Computed values

| compound | symmetry | case | method | remark | result | experiment |
|---|---|---|---|---|---|---|
| Ga2TeSe | P3m1 | - | HSE06@PBE | - | calculated direct gap E_g,dir 0.929 eV | GaTe0.5Se0.5 (alloy, monoclinic, C2/m): band gap 1.8 eV (nanostructure, photoluminescence) |
| NbW2S5Se | Cm | - | rev-vdW-DF2 | - | density of states within about 0.2 eV of the Fermi energy 0.338 states/eV per atom | - |
| (11-20)-oriented CoNiSi4 surface | R-3m | film 7.5 angstroms in thickness | r2SCAN meta-GGA | - | mean NN distance 2.298 Å; film thickness (nucleus to nucleus) 5.761 Å; minimum interatomic distance 2.270 Å | - |
| PdCoOSe | R3m | - | MACE-MPA-0 (machine-learned potential) | doubtful: it relaxed to a cell whose proportions differ from the given one's by over 8% | lowest optical phonon frequency at Γ (imaginary shown as negative) 73.40 cm-1 | - |